Computed values

Q: What does HSE06@PBE give for Zr2Se3S (Cm) (+0.5% biaxial strain in the (100) plane)?
A: The calculated energy gap is 0.96 eV.

Task: estimate the DFT (PBE) result for Ti3MoSi8 (C222) (+1% biaxial strain in the (001) plane, other dimensions held).
Answer: calculated energy gap 0.00 eV

Task: estimate the RPBE result for Mg2Cd4ZnS7 (R-3m) (-2% biaxial strain in the (0001) plane).
Answer: calculated energy gap 0.59 eV

Q: What does HSE06@PBE give for AsF5 (I4/m) (at 1.5 GPa)?
A: The calculated energy gap is 6.02 eV.

Q: What does DFT (PBE) give for NiCoHfSi2 (F222) (F222 atomic arrangement)?
A: The calculated energy gap is 0.00 eV.

Task: estimate the DFT (PBEsol) result for Ni2YSi2 (I4/mmm) (2 GPa).
Answer: calculated energy gap 0.00 eV

Q: What does DFT (PBEsol) give for TlI (Fm-3m)?
A: The calculated energy gap is 1.72 eV.
Measurements on TlI (Cmcm) find a band gap of 2.8 eV.

Task: estimate the DFT-LDA result for GaS (R-3m).
Answer: calculated energy gap 1.26 eV
Experimentally, GaS (3-layer polytype, R-3m) has a band gap of 2.55 eV (film, room-temperature photoluminescence).

Task: estimate the DFT (PBEsol) result for InAlPAs (P3m1) (-0.5% biaxial strain in the (0001) plane).
Answer: calculated energy gap 1.18 eV

Q: What does DFT (PBE) give for wurtzite MgO (P63mc) (+1.12% shear strain between [1-100] and [11-20])?
A: The calculated energy gap is 3.52 eV.
Measurements on unstrained MgO (magnesia, Fm-3m) find a band gap of 7.8 eV.

Task: estimate the HSE06 hybrid DFT result for Ga2In2SSe3 (P3m1) (-3% equibiaxial strain in (0001), other strain components zero).
Answer: calculated energy gap 1.84 eV

Task: estimate the HSE06@PBE result for Sn3Ge3N8 (Pm) (+2.25% biaxial strain in the (100) plane).
Answer: calculated energy gap 1.61 eV

Q: What does r2SCAN meta-GGA give for a 2D form of GaSe (-1% uniaxial strain along the shortest lattice vector)?
A: The calculated energy gap is 2.58 eV.

Task: estimate the TPSS result for ScAlO3 (C2/c).
Answer: calculated energy gap 4.14 eV

Task: estimate the HSE06@PBE result for AlGa3Sb2As2 (Pmm2).
Answer: calculated energy gap 0.85 eV

Task: estimate the revPBE result for TiSi2O6 (C2).
Answer: calculated energy gap 4.18 eV